Simulation summary

MACE-MPA-0 (machine-learned potential) predicts that Zn₄HfSnO₈ (P2/m, No. 10) has a V/N of 12 A^3/atom.
LDA gives ScGe₂SbTe₅ (P3m1, No. 156) (remark: doubtful) a conduction-band effective mass of 0.26 mₑ.
PBE+D3(BJ) gives Al2SeS (R3m) a theoretical smallest direct gap of 2.449 eV.
HSE06@PBE gives a free-standing 2D crystal of SnPtS₄ (isotropic in-plane strain of -1%) an ionization potential (IP) of 6.7 eV.
PBEsol gives In₂B₂P₃Sb (Amm2, No. 38) a density of 5.072 g/cc, a mean NN distance of 2.178 angstrom, a unit-cell edge length a of 3.295 angstrom, a b-axis length of 7.923 angstrom, a cell parameter along the c axis of 11.69 angstrom and a ⟨d⟩ from the B site to its 4 NNs of 2.099 angstrom.
HSEsol gives RbAuTe2 (P63/mmc) a theoretical VBM–CBM gap of 0.0 eV.
SevenNet-l3i5 (machine-learned potential) predicts that TiMoCN (P3m1) (+0.5% uniaxial strain along [0001]) has a V/N of 10 A^3/atom.
r2SCAN gives ZrNbN₂ (P3m1, No. 156) ([11̄00], [0001] shear strain component = +2.25%) a DOS at EF of 0.747 states/eV per atom and a ⟨vF⟩ of 2.823 10⁵ m/s.
PBEsol predicts that Au₃In₃N₂Sb₂ (P4mm, No. 99) (under an applied pressure of 2 GPa) has a unit-cell edge length a of 4.281 angstrom, a cell parameter along the c axis of 10.67 angstrom, a density of 10.25 g/cc, a mean NN distance of 2.369 angstrom, a min. Sb–1NN distance of 3.027 angstrom and a longest center-to-vertex distance in the Sb coordination polyhedron of 3.784 angstrom.
PBE gives Ti₃SiO₈ (C2/m, No. 12) (biaxially strained by -0.8% in the (001) plane) a longest center-to-vertex distance in the Ti coordination polyhedron of 2.006 angstrom and a perpendicular strain ε⊥ along the (001) normal of 0.897 %.
SCAN gives titanium diselenide (P4₂/nmc, No. 137) (under an applied pressure of 4 GPa) (remark: doubtful: the gap is so narrow that the bands may be crossed or inverted) a theoretical smallest direct gap of 0.081 eV. Experiment gives TiSe2 (P-3c1) a band gap of 0.09 eV (film, 3 layers, 10 K, ARPES).
PBE predicts that GaTaCGe (P3m1, No. 156) (remark: doubtful) has a min. Ga–1NN distance of 1.994 angstrom.
PBE gives Ca₂Nb₃Co₈Ni₆ (R3̄m, No. 166) a V/N of 14 A^3/atom.
SevenNet-0 (machine-learned potential) gives alpha-RhBi₂ (biaxially strained by +1.5% in the (001) plane) a V/N of 26 A^3/atom. Experiment gives unstrained RhBi2 (P21/c) a volume of 24.14 Å³/atom (diffraction).
PET-MAD-S 1.6 (machine-learned potential) predicts that Ta₂W₂C₃N (Fmm2, No. 42) (biaxially strained by -4.5% in the (001) plane) has a strain energy per atom of 95.09 meV atom⁻¹ and a mean in-plane stress (negative in compression) of -34.76 GPa.
rSCAN gives B1 magnesium oxide a hole effective mass (harmonic mean over directions) of 0.879 mₑ.
revPBE predicts that PZT 50/50 (P4/mmm, No. 123) (remark: doubtful: it includes the strain energy of another functional's geometry) has a formation energy per atom of -2.2 eV/atom.
LDA gives InGaAsSb (P3m1) a density of electronic states g(E) within roughly 0.2 eV on either side of the Fermi level of 0.100 states/eV per atom.
MACE-MPA-0 (machine-learned potential) gives KLaHf2O6 (Fm-3m) a formation energy per atom of -3.4 eV/atom.
MACE-MPA-0 (machine-learned potential) gives yttrium tantalate (Cmmm, No. 65) a formation energy per atom of -3.3 eV/atom. Measurements on YTaO4 (M' monoclinic, P2/c) find a formation enthalpy of -2067 kJ/mol (powder, 298 K, oxide melt solution calorimetry with literature oxide enthalpies).
r2SCAN predicts that iron monoaluminide (Pm3̄m, No. 221) has a total magnetic moment per atom of 0.9 Bohr magnetons per atom.
revTPSS predicts that BVCSn (P3m1) has a density of electronic states g(E) within roughly 0.2 eV on either side of the Fermi level of 0.537 states/eV per atom and a ⟨vF⟩ of 2.500 10⁵ m/s.
PBEsol predicts that W₃Mo₂Si₁₀ (C2/m, No. 12) (+2% [010] uniaxial strain) has a density of electronic states g(E) within roughly 0.4 eV on either side of the Fermi level of 0.127 states/eV per atom, a strain energy per atom of 6.180 meV atom⁻¹ and a σ_uniaxial (tensile > 0) of 7.398 GPa.
PBEsol gives Cd₅ZnS₅Se (P2, No. 3) (-1.5% [001] uniaxial strain) a theoretical VBM–CBM gap of 1.0 eV.
PBEsol predicts that InGa₂B₂P₅ (I4̄m2, No. 119) ((001) biaxial strain, ε∥ = +1%, ε⊥ = 0) has a strain energy per atom of 2.124 meV atom⁻¹ and a mean in-plane stress (negative in compression) of 2.162 GPa.
PBEsol predicts that MgZn3O4 (P3m1) (-2% biaxial strain in the (0001) plane) has a hole effective mass (harmonic mean over directions) of 0.639 mₑ, a strain energy per atom of 6.669 meV atom⁻¹ and a mean in-plane stress (negative in compression) of -4.423 GPa.
PBE gives Ba₂ZrHfO₆ (P4/mmm, No. 123) a density of 7.082 g/cc, a mean NN distance of 2.278 angstrom, a unit-cell edge length a of 4.218 angstrom, a cell parameter along the c axis of 8.439 angstrom and a ⟨d⟩ from the Hf site to its 5 NNs of 2.103 angstrom.
PBE gives Pt₂Ni₂GeSi₃ (Pm, No. 6) (biaxially strained by +1% in the (010) plane) a V/N of 14 A^3/atom.
LDA predicts that W₃MoSSe₇ (P3m1, No. 156) (biaxially strained by +2% in the (0001) plane) has a hole effective mass (harmonic mean over directions) of 0.816 mₑ, a strain energy per atom of 11.32 meV atom⁻¹ and a mean in-plane stress (negative in compression) of 4.694 GPa.
r2SCAN predicts that Ag2Se (P21/c) has a density of 7.655 g/cc, a mean NN distance of 2.663 angstrom, a unit-cell edge length a of 7.382 angstrom, a b-axis length of 4.851 angstrom, a cell parameter along the c axis of 7.626 angstrom and a conventional-cell β of 110.5 deg. In the lab, Ag2Se (P21/c) shows a = 4.296, b = 6.998 Å (nanostructure, powder XRD, on the paper's own axes). In the lab, Ag2Se (P212121) shows a density of 8 g/cm³.
r2SCAN gives KLaSiS₄ (P2₁/m, No. 11) a V/N of 26 A^3/atom.
PET-OMat-S (machine-learned potential) gives PtAu₇ (Fm3̄m, No. 225) a B0 of 150 GPa.